{"formula": "Ba₂ZnWO₆ (barium zinc tungstate)", "sg": "P3̄m1", "xc": "a hybrid's calculation of manganese's light (HSE06 ΔSCF on r²SCAN+U's structure, scaled to measurement)", "emission energy Eem of Mn²⁺ [eV]": 1.51}
{"formula": "tungsten rhenium gallium silicide WRe₅Ga₆Si₆", "sg": "Cmm2", "xc": "r²SCAN", "D_calc [g cm⁻³]": 11.45, "energy above the lowest-energy combination of other phases [meV atom⁻¹]": 31, "atomisation energy per atom [eV per atom]": 5.31, "electronic density of states at the Fermi level N(EF) [per eV per atom]": 0.34}
{"formula": "W₃Sb₂O₁₂", "sg": "R32", "xc": "r²SCAN+U+rVV10", "formation energy [eV per atom]": -1.96}
{"formula": "Hf2Au4ZnIn", "sg": "P4/mmm", "xc": "r²SCAN", "computed VBM–CBM gap [eV]": 0.00}
{"formula": "Ta2Au2N", "sg": "P-3m1", "xc": "r²SCAN", "cell volume per atom [Å³/atom]": 15.3}
{"formula": "NaCa₂Zn₂Ga₉ intermetallic", "sg": "Immm", "xc": "r²SCAN", "D_calc [g cm⁻³]": 5.40, "energy above the lowest-energy combination of other phases [meV atom⁻¹]": 58, "atomisation energy per atom [eV per atom]": 2.72, "electronic density of states at the Fermi level N(EF) [per eV per atom]": 0.26}
{"formula": "lithium neodymium iodide LiNd₂I₃", "sg": "I4/mmm", "xc": "r²SCAN", "remark": "4f levels left out", "computed VBM–CBM gap [eV]": 0.23}
{"formula": "Cu₃VTe₃Se", "sg": "R3m", "xc": "r²SCAN+rVV10", "bulk modulus B0 [GPa]": 39}
{"formula": "SrTa₂O₆ (strontium metatantalate)", "sg": "Pnma", "xc": "r²SCAN+U, scaled to measurement", "Mn²⁺ emission energy (r2SCAN+U) [eV]": 2.18}
{"formula": "Ni12Pd4B", "sg": "Im-3m", "case": "(111) surface", "xc": "r²SCAN", "surface energy [J/m^2]": 1.90}
{"formula": "lanthanum thorium germanide La₅Th₃Ge₆", "sg": "R3", "case": "(123̄2) facet", "xc": "r²SCAN", "surface energy [J/m^2]": 1.08}
{"formula": "ytterbium titanium oxide YbTi₈O₆", "sg": "P2/m", "xc": "r²SCAN", "bulk modulus B0 [GPa]": 164}
{"formula": "NiSiTe", "sg": "P213", "xc": "r²SCAN+rVV10", "bulk modulus B0 [GPa]": 111}
{"formula": "yttrium vanadium oxide Y₃V₄O₁₂", "sg": "P2₁", "xc": "r²SCAN", "cell volume per atom [Å³/atom]": 11.3}
{"formula": "potassium aluminum phosphide KAlP₂", "sg": "P2₁2₁2₁", "case": "(001) facet", "xc": "r²SCAN", "surface energy [J/m^2]": 0.26}
{"formula": "Zr₁₅WO₉N₁₆", "sg": "R3", "case": "neutral N monovacancy (VN), N-rich", "xc": "r²SCAN", "E_f [eV]": 0.33}
{"formula": "MgTa2O6", "sg": "Fddd", "observed": "MgTa2O6 (P42/mnm): volume 11.38 Å³/atom (diffraction)", "xc": "HSE06", "cell volume per atom [Å³/atom]": 12.5}
{"formula": "Ag₂BeSiS₄ (100) surface", "sg": "I4̄", "xc": "r²SCAN", "surface energy [J/m^2]": 0.61}
{"formula": "copper zirconium oxide CuZr₂O₅", "sg": "P2₁/c", "xc": "r²SCAN+U+rVV10", "cell volume per atom [Å³/atom]": 11.4}
{"formula": "Mg₄HfSn₄GeF₃₀", "sg": "P1", "xc": "r²SCAN", "formation energy [eV per atom]": -3.19}
{"formula": "NaGaGeO4", "sg": "I-4", "xc": "a learned potential, on a structure that the potential relaxed and DFT didn't", "V_MLIP (MLIP-relaxed geometry, not DFT-relaxed) [Å³/atom]": 14.25, "E_f (MLIP energy and geometry, not DFT-relaxed) [eV per atom]": -2.135, "MLP-predicted formation energy with respect to competing phases for a structure relaxed by the MLP only, without DFT [meV atom⁻¹]": 15}
{"formula": "Co9Ti3Si16B2O50", "sg": "P1", "xc": "r²SCAN+U+rVV10", "remark": "the magnetic order is undecided", "net spin moment [Bohr magnetons per atom]": 0.11}
{"formula": "cobalt germanide Co₃Ge₂", "sg": "R3̄m", "xc": "r²SCAN", "largest atom-resolved magnetic moment [μB]": 1.14, "volume magnetization μ0M [T]": 0.00, "magnitude of the spin polarisation P at the Fermi energy [%]": 0.00, "E(lowest non-FM order) − E(FM) [meV per magnetic atom]": -28}
{"formula": "MgSnF6", "sg": "R-3", "xc": "HSE06", "computed smallest direct band-gap energy Eg,dir [eV]": 7.80}